DFT results

Cs6NiCdO2 (space group P-6m2), -1.5% biaxial strain in (10-10), no Poisson relaxation by PBE -> maximum site-projected spin moment 0.753 μB, average in-plane stress (tensile positive) -0.247 GPa
CrN (space group I4/mmm), pressurized to 10 GPa by HSE06 -> maximum site-projected spin moment 2.644 μB [experiment: CrN (orthorhombic antiferromagnetic, Pnma) at ambient pressure: ordered moment 2.36 μB (for Cr, neutron diffraction)]
CdNiO2 (space group R-3m) by PBEsol -> maximum site-projected spin moment 1.498 μB
beta-AgVO3 (space group Cm) by r2SCAN -> maximum site-projected spin moment 0.000 μB
MnSbS2Br (space group C2/m), magnetic moments reversed on every other (001) plane by PBEsol -> maximum site-projected spin moment 4.227 μB, ΔE vs. FM start -60.86 meV per Mn atom
CrCl3, 2D sheet by r2SCAN -> maximum site-projected spin moment 2.913 μB
half-Heusler GdPtSb by PBE -> maximum site-projected spin moment 6.973 μB
VTa2NbO8 (space group Imm2) by HSE06 -> maximum site-projected spin moment 1.856 μB
VCoAs (space group Pnma) by PBE -> maximum site-projected spin moment 1.110 μB
Mn2P2S3Se3 (space group R3), +3% biaxial strain in the (0001) plane, other dimensions held by vdW-DF-cx -> maximum site-projected spin moment 4.292 μB [experiment: unstrained MnPS1.5Se1.5 (alloy, layered rhombohedral, MnPSe3 type, R-3): ordered moment 4.37 μB (for Mn, 15 K, neutron magnetic PDF)]
EuPbS2 (space group R-3m) by r2SCAN+rVV10 -> maximum site-projected spin moment 6.515 μB
KTiOSe (space group Pmm2) by SCAN -> maximum site-projected spin moment 0.888 μB
Ti3VO8 (space group P-4m2), +3% uniaxial strain along [001] by PBE -> maximum site-projected spin moment 0.979 μB, energy difference ΔE with respect to the unstrained lattice 3.094 meV atom⁻¹, uniaxial normal stress (compression negative) 2.764 GPa
LiPbCoF6 (space group P321) by PBE+U -> maximum site-projected spin moment 3.260 μB
MnFeBr6 (space group R3) by PBEsol -> maximum site-projected spin moment 3.560 μB
Y3Mn2Sb3O14 (space group R-3m) by r2SCAN -> maximum site-projected spin moment 4.570 μB
VMoSTe3 (space group P3m1) by HSEsol -> maximum site-projected spin moment 1.410 μB
schafarzikite-type CoSb2O4 by PBE -> maximum site-projected spin moment 2.566 μB [experiment: ordered moment 3.73 μB (for Co)]
La2NiTiO6 (space group Fm-3m) by LDA -> maximum site-projected spin moment 1.465 μB [experiment: La2NiTiO6 (P21/c): ordered moment 2.05 μB (for Ni, 1.5 K, neutron powder diffraction)]
CoF2 (space group P4_2/mnm) by r2SCAN -> maximum site-projected spin moment 2.620 μB [experiment: ordered moment 2.57 μB (rutile, powder, for Co, neutron diffraction)]
VSSe, sheet, -1% biaxial strain in its plane by r2SCAN -> maximum site-projected spin moment 1.032 μB
InSbNi2O6 (space group R3), (0001) biaxial strain, ε = +1% by PW91+U -> maximum site-projected spin moment 1.720 μB [experiment: unstrained InSbNi2O6 (trigonal corundum-related Ni3TeO6 type, R3): ordered moment 1.89 μB (for Ni, 1.7 K, neutron powder diffraction)]
NaSc2FeO6 (space group R-3) by r2SCAN -> maximum site-projected spin moment 2.572 μB
Gd6Pt13Ge4 (space group Im-3m) by PBE+U -> maximum site-projected spin moment 6.900 μB
Y3VO6 (space group Cmc21) by r2SCAN -> maximum site-projected spin moment 1.800 μB
HfVO4 (space group Pc) by r2SCAN -> maximum site-projected spin moment 1.023 μB
Fe3AuSi6 (space group R-3m) by PBE -> maximum site-projected spin moment 0.000 μB
Ti3Co3Ge2Si (space group P-62m), (0001) biaxial strain, ε = -0.5% by LDA -> maximum site-projected spin moment 0.000 μB
Ta3CrN4 (space group C2/m), pressurized to 10 GPa by HSE06 (remark: doubtful) -> maximum site-projected spin moment 2.283 μB
ramsdellite MnO2 by LDA+U -> maximum site-projected spin moment 2.593 μB [experiment: MnO2 (rutile, P42/mnm): ordered moment 2.34 μB (for Mn, neutron scattering)]
Sr2TiMoO6 (space group I4/m) by HSE06 -> maximum site-projected spin moment 0.907 μB
MnGeS2 (space group C2/m) by r2SCAN -> maximum site-projected spin moment 4.363 μB